CaCu4In (F-43m, #216) by WC -> electronic DOS in a window of about ±0.2 eV centered on the Fermi energy 0.466 states/eV per atom
CoNi3Cu4 (Cmm2, #35) by r2SCAN -> bulk modulus B0 179 GPa
Ba3In2P4 (C2/c, #15) by B1WC -> calculated minimum vertical band gap 1.885 eV
NbSTe (Cm, #8), at 1.5 gigapascals by r²SCAN+rVV10 -> V/N 23 A^3/atom
Ba2TcS4 (I4/mmm, #139) by PBEsol -> electronic DOS in a window of about ±0.2 eV centered on the Fermi energy 0.469 states/eV per atom
Sr3NiO4 (Pm-3m) by MACE-MPA-0 (machine-learned potential) (remark: not the ground state) -> isotropic shear modulus μ (Hill approximation) 61.73 GPa, VRH-averaged elastic modulus E 149.6 GPa, C11 179.9 GPa, C12 39.78 GPa, C44 56.71 GPa, νH 0.212
MgMnRu4Ga2 (Immm, #71) by PET-OMat-S (machine-learned potential) -> polycrystalline shear wave velocity 3.016 km s⁻¹, Debye temperature from elastic constants 416.1 K
GeTa2C2Sn (I-4m2) by vdW-DF-cx -> calculated bandgap 0.0 eV
Cu4Rh2NiAl7 (C2/m, #12) by HISS -> electronic DOS in a window of about ±0.4 eV centered on the Fermi energy 0.201 states/eV per atom
InGaPAs (Pmm2, #25), (001) in-plane biaxial strain of +1.6% by M08-SO -> calculated bandgap 2.6 eV
RuNiCu5Al (Pmm2, #25), at 2 gigapascals by r2SCAN -> maximum first-shell Al–neighbour separation r_max 2.604 Å, relative change in volume ΔV/V0 -1.077 %
Mn3Fe2Pd (P3m1, #156) by PBEsol (remark: not the ground state; doubtful) -> min. optical phonon freq. at Γ (imag. as negative) 77.07 cm⁻¹
BaGdGe2 (Cmcm, #63) by HSE12s -> calculated bandgap 0.0 eV
MnFe4Ni15 (P4/mmm) by PET-OMat-S (machine-learned potential) -> min. optical phonon freq. at Γ (imag. as negative) 71.43 cm⁻¹
scheelite-type CaMoO4, shear strain of +4.5% between the [110] and [001] directions by WC -> calculated minimum vertical band gap 3.160 eV; vs experimental value: unstrained CaMoO4 (I41/a): band gap 3.87 eV (powder, optical band gap)
V15Cr (Cmmm, #65) by r2SCAN -> V/N 13 A^3/atom
MgTiFe4 (F-43m) by LDA -> magnetic moment per atom 0.8 μ_B/atom
NiZnSi6N6 (Fm-3m) by r2SCAN -> calculated bandgap 0.7 eV
SrZrP2O8 (P-3m1, #164) by MACE-MPA-0+D3(BJ) (machine-learned potential) -> V/N 14 A^3/atom
W2Mo2NbCrC6 (Cm, #8) by HISS -> calculated bandgap 0.0 eV
CsRbAgBi (Ama2) by HSE06 -> ρ 5.152 g/cc, mean NN distance 3.345 Å, lattice parameter a 6.883 Å, unit-cell edge length b 8.678 Å, cell parameter along the c axis 11.55 Å, shortest Bi nearest-neighbor distance 2.792 Å
ZnBi2 (P-3m1, #164), shear strain of +3.6% between the [1-100] and [0001] directions by HSE06 -> ⟨vF⟩ 8.273 10⁵ m/s
CoNi (Pmma), at 5 GPa by r2SCAN -> calculated bandgap 0.0 eV
In2GaAl2As5 (I-4m2, #119) by optB88-vdW -> V/N 26 A^3/atom
Hf3PtS8 (P-3m1) by PET-MAD-S 1.6+D3(BJ) (machine-learned potential) -> C44 10.97 GPa, νH 0.229
PdInF6 (P2/c, #13) by r2SCAN -> V/N 14 A^3/atom
Zr4Cu4Si3Ge (Pm, #6), keeping the Zr4Ir4Si3Ge lattice by r²SCAN+rVV10 -> electronic DOS in a window of about ±0.4 eV centered on the Fermi energy 0.427 states/eV per atom
CSe2 (Pbcn, #60), at 3 gigapascals by rVV10 -> V/N 24 A^3/atom
Cd2ScBiO6 (R3) by PBEsol -> hole effective mass (harmonic mean over directions) 2.556 m_0
LiNbPtZn (F-43m) by PET-OMat-S (machine-learned potential) -> formation energy from the elements -0.5 eV/atom
NiCoAl2 (P4/mmm, #123) by WC -> magnetic moment per atom 0.1 μ_B/atom
Ag4Zn2TiGeSe8 (C2, #5) by HSE06 -> calculated minimum vertical band gap 1.872 eV